Benchmark for C34H42N6NiS4 (P-1)

### Volume
| source | value | notes |
|---|---|---|
| r2SCAN+D3(BJ) | 10.05 Å³/atom | calculated |
| optB88-vdW+U | 9.836 Å³/atom | calculated |
| vdW-DF3-opt1 | 9.725 Å³/atom | calculated |
| rev-vdW-DF2 | 9.966 Å³/atom | calculated |
| PET-OMAD-S+D3(BJ) (machine-learned potential) | 9.584 Å³/atom | calculated |
| lab | 10.96 Å³/atom | 296 K, diffraction |